| crystal | symmetry | system | method | result | lab value |
|---|---|---|---|---|---|
| K3SeF | Pm-3m | on the lattice of K3TeF | r2SCAN | calculated direct band gap 2.570 eV | - |
| tetragonal Ge₂MnNiSr | I4̄m2 | - | MACE-MPA-0 (machine-learned potential) | V/N 19 Å^3/atom | - |
| L21 AlCo₂Mn | - | - | mBEEF | net magnetic moment μ 1.0 Bohr magnetons per atom | saturation moment per atom 1.018 μB |
| monoclinic Cd₆S₃SeTe₂ | Cm | - | LDA | calculated direct band gap 0.200 eV | - |